Computed values

[r²SCAN] PbTeO3 (lead tellurite) [P21/m, #11]: volume per atom = 18 Å³ per atom; vs experiment: PbTeO3 (C2/c): volume 17.46 Å³/atom (295 K, diffraction)
[PBEsol+D3] B1 silicon carbide: volume per atom = 8 Å³ per atom; vs experiment: SiC (24-layer polytype, R3m): volume 10.37 Å³/atom (diffraction)
[GGA-PBE] Pb2SSe [R-3m]: volume per atom = 29 Å³ per atom
[GFN1-xTB (tight binding)] CoNiSi4 [R-3m, #166], under biaxial strain of -2% in the (10-10) plane: volume per atom = 14 Å³ per atom
[GGA-PBE] ScAlO3 (scandium aluminate) [C2/m, #12]: volume per atom = 11 Å³ per atom; vs experiment: ScAlO3 (Pnma): volume 9.30 Å³/atom (diffraction)
[GGA-PBEsol] rutile (titania): volume per atom = 10 Å³ per atom; vs experiment: volume 10.41 Å³/atom (diffraction)
[rev-vdW-DF2] Al2In2N3Sb [P3m1, #156], under an applied pressure of 0.5 GPa: volume per atom = 17 Å³ per atom
[PET-OMAD-S (machine-learned potential)] O3SnZr [Pm-3m, #221]: volume per atom = 14 Å³ per atom
[PET-OMAD-S (machine-learned potential)] Br2Ca4NSb [I-4m2, #119], under an applied pressure of 1 GPa: volume per atom = 25 Å³ per atom
[GGA-PBEsol] HfZrO4 (HZO) [R-3m, #166]: volume per atom = 11 Å³ per atom
[MACE-MPA-0 (machine-learned potential)] CdCu [Amm2, #38]: volume per atom = 18 Å³ per atom
[GGA-PBEsol] BiFeTe2Zr2 [P-4m2, #115], under biaxial strain of +1.5% in the (001) plane: volume per atom = 23 Å³ per atom
[GGA-PBE] CNTaZr [P3m1, #156], -1.2% [1-100] uniaxial strain: volume per atom = 12 Å³ per atom
[GGA-PBE] klockmannite copper monoselenide, initial space group P63/mmc: volume per atom = 21 Å³ per atom; vs experiment: volume 19.31 Å³/atom (diffraction)
[MACE-MPA-0 (machine-learned potential)] PbSnSTe [Pmm2], +1.5% biaxial strain in the (001) plane: volume per atom = 32 Å³ per atom
[WC] fcc nickel: volume per atom = 10 Å³ per atom; vs experiment: volume 10.94 Å³/atom (293 K, diffraction)